Within rev-vdW-DF2, Ti4Co7Ge6 (space group Im-3m) is found to have an average DOS within approximately ±0.4 eV of the Fermi level of 0.772 states/eV per atom. Substitutional zirconium on the antimony site in Cu3SbSe4 (space group I-42m) (1 in 4) was studied in r²SCAN, where its substitutional energy equals -3.17 eV. Within HSE, Li3LaAs2 (space group P-3m1) is found to have a cell length a of 4.335 Å, a length of lattice vector c of 7.037 Å, a density of 4.488 g/cm3, a nearest-neighbor distance averaged over all atoms of 2.699 Å and a separation of the closest pair of atoms of 2.600 Å. In the lab, it shows a = 4.357 Å (single crystal, single-crystal X-ray diffraction). Substitutional silver on the ruthenium site (14-fold site) in NbRu2RhAl2 (space group P4mm) (1 in 8) was studied in r²SCAN, where its average DOS within approximately ±0.4 eV of the Fermi level equals 0.526 states/eV per atom.